First-principles data

compound  symmetry  case  lab value  theory  remark  work function [eV]
TiCo2Hg  Fm-3m  (110) surface, 4.3 Å film  -  RPBE  -  3.42
Pd  Fm-3m  (001) surface, 11.6 Å film  Pd (Fm-3m): work function = 5 eV (polycrystal, preferred literature value)  PBE  -  5.12
NbS₂Se₂Sn  No. 8  nanosheet, 1 layer thick  -  r2SCAN+rVV10  doubtful  5.44
In (indium metal)  No. 225  (001) face, thickness t = 9.5 Å  In (tetragonal, In type, I4/mmm): work function = 4.08 eV  LDA  -  4.15
CoCu₃ (112̄0) surface  No. 166  thickness t = 6.2 Å  -  PBEsol  -  4.56
LaTh3Zn2  Fmm2  (110) surface, 7.3 Å film  -  PBEsol  -  3.23
CdO  Fm-3m  (001) surface, 9.4 Å film  -  LDA  doubtful  5.22
Hf2TiCN2  I4/mmm  (001) surface, 13.7 Å film  -  PBE  -  2.40
δ′-niobium(III) nitride (101̄0) surface  No. 194  thickness t = 10.2 Å  NbN (phase not stated): work function = 3.92 eV  PBE  -  3.12
AgAl3  P2/c  (010) surface, 11.5 Å film  -  r2SCAN  -  4.26
rock-salt TaC  Fm-3m  (001) surface, 9.0 Å film  work function = 4.3 eV ((001) face, experiment quoted from Aizawa)  PBE  -  3.49
ordered TiSi₀.₅Ge₀.₅  -  thin film exposing the (100) face, film thickness ~7 Å, plane indexed on the ordered lattice, V replacing the outermost Ti atoms  -  LDA  -  4.62
Sc3Cd  P63/mmc  (0001) surface, 7.8 Å film  -  PBE  -  3.74
Mo₄Ta (010) surface  No. 69  thickness t = 6.8 Å  -  PW91  -  4.44
IrRu (112̄0) surface  No. 187  thickness t = 9.5 Å  -  PBEsol  -  4.83
GaNi₂Sb (100) surface  No. 31  thickness t = 5.5 Å  -  PBE  -  4.70
Co₂FePt (110) surface  No. 47  thickness t = 6.3 Å  -  r2SCAN  -  5.07
hcp titanium (0001) surface  -  thickness t = 18.6 Å  work function = 4.45 eV ((0001) face)  PBE  -  4.40
As₂CoFe (100) surface  No. 31  thickness t = 10.2 Å  -  PBEsol  doubtful  4.86
FePtGa2  P4/mmm  (110) surface, 6.3 Å film  -  PW91  doubtful  4.82
C40 TaSi2  P6422  (0001) surface, 8.8 Å film  TaSi2 (P6222): work function = 4.71 eV (298 K)  vdW-DF-cx  -  4.35
Ag₂Au₃In₃Pd₄ (010) surface  No. 44  thickness t = 18.9 Å  -  vdW-DF-cx  -  4.33
IrRuSi₄ (112̄0) surface  No. 166  thickness t = 7.6 Å  -  optB88-vdW  -  5.02
MnAu2  I4/mmm  (001) surface, 4.3 Å film  -  PBEsol  -  4.89